Simulation summary

PET-OMAD-S (machine-learned potential) gives the (100) surface of Ga4AlAs5 (Imm2) (8.1 Å film) a surface energy of 0.66 J/m². HSE06@PBE predicts that a free-standing 2D crystal of BiSbTe₃ (C2/m) (2 layers) has a calculated band gap of 0.72 eV. DFT-r2SCAN predicts that the (110) surface of zinc-blende GaAs (F-43m) (16.1 Å film) has an ionization potential of 5.18 eV. As measured, it has an ionisation energy of 5.47 eV (single crystal, (110) face, cleaved surface, photoelectric yield spectra). DFT-PBEsol predicts that a neutral vacancy on the oxygen sublattice in wurtzite beryllium oxide (P6₃mc) (36-atom cell, Be-rich) has a defect formation energy of 1.85 eV. PBE+D3(BJ) gives a sheet of SnO (Pmn21) (4 layers) a cleavage energy of 0.42 J/m². DFT-PBEsol gives the Ag₂NiSn (100) surface (P4/nmm) (4.2 Å film) a surface energy of 1.12 J/m². PBEsol+D3(BJ) gives NaCl-type barium sulfide a volume of 30.6 Å³ per atom. As measured, BaS (Fm-3m) has a volume of 32.58 Å³/atom (diffraction). SevenNet-l3i5 (machine-learned potential) gives Co substituting for Cu (site 1 of 2) in Cu2InAlS4 (I-4) (1 in 8) a substitution energy of 0.69 eV. PET-MAD-S 1.6 (machine-learned potential) gives In₂Ga₃P₅ (Cm) a shear modulus (Hill average) of 41.77 GPa, a Young's modulus (Hill average) of 105.1 GPa, a Poisson's ratio (Hill average) of 0.258, a Vickers hardness (empirical estimate) of 6.307 GPa, a longitudinal speed of sound in a polycrystal of 5.383 km/s and a transverse speed of sound in a polycrystal of 3.073 km/s. SevenNet-l3i5 (machine-learned potential) gives the (001) surface of beta-Sn (I41/amd) (6.5 Å film) a surface energy of 0.20 J/m². As measured, Sn (I41/amd) has a mean surface energy of 0.685 J/m² (at the melting point). PET-OMAD-S (machine-learned potential) gives NaIn (Fd-3m) an energy of formation of -0.15 eV per atom. SevenNet-0 (machine-learned potential) gives the Ag₂CuSn (100) surface (Pmn2₁) (4.6 Å film) a surface energy of 0.62 J/m². PBE+D3(BJ) predicts that a neutral vacancy on the aluminum sublattice (site 1 of 4) in InAl₄Sb₅ (Cm) (30-atom cell) (remark: doubtful) has a net spin moment of the cell of 1 μB. DFT-r2SCAN gives As substituting for Se (site 4 of 4) in WHf3Se8 (Pmm2) (1 in 16) a density of states within about 0.4 eV of the Fermi level of 0.365 states/eV per atom. DFT-PBE predicts that a free-standing 2D crystal of arsenic triselenide (C2/m) (1 layer) has an ionization potential of 5.11 eV. DFT-PBEsol predicts that neutral fluorine at an interstitial site in Sc₃AlO₆ (R3) (40-atom cell) has a net spin moment of the cell of 1 μB and a largest spin moment on one atom of 0.138 μB.